{"formula": "BiSbSTe2", "case": "atomically thin sheet", "xc": "DFT (PBE)", "ionization energy [eV]": 5.1}
{"formula": "Mg3FeSi2O8", "sg": "#26", "case": "+2.25% uniaxial strain parallel to [010]", "xc": "DFT (r2SCAN)", "unit-cell parameter a [Å]": 5.990, "unit cell dimension b [Å]": 4.856, "c-axis lattice parameter [Å]": 10.16, "calculated density [g cm⁻³]": 3.516, "⟨dNN⟩ [Å]": 1.759, "minimum first-shell distance around Mg [Å]": 2.052}
{"formula": "fluorite-type CoSi2", "sg": "Fm-3m", "case": "-2% biaxial strain in the (001) plane", "experiment": "unstrained CoSi2 (Fm-3m): volume 12.87 Å³/atom (diffraction)", "xc": "SevenNet-l3i5 (machine-learned potential)", "cell volume per atom [Å^3/atom]": 13}
{"formula": "rocksalt NbC", "xc": "PW91", "near-Fermi-level density of states (DOS, window half-width ≈ 0.2 eV) [states/eV per atom]": 0.360, "mean carrier speed at the Fermi energy [10⁵ m/s]": 8.206}